Computed values

| Crystal | Symmetry | Case | expt. | Method | Remark | Highest-frequency Γ mode without LO–TO splitting [1/cm] |
|---|---|---|---|---|---|---|
| RuCoNiAl | F-43m | - | - | GGA-PBEsol | without LO-TO splitting | 348 |
| WS2 (tungsten(IV) sulfide) | P63/mmc | under biaxial strain of -2% in the (0001) plane | unstrained WS2 (P63/mmc): highest zone-centre phonon = 438.3 cm⁻¹ (powder, 300 K, infrared reflectance) | PBE+D3(BJ) | without LO-TO splitting | 447 |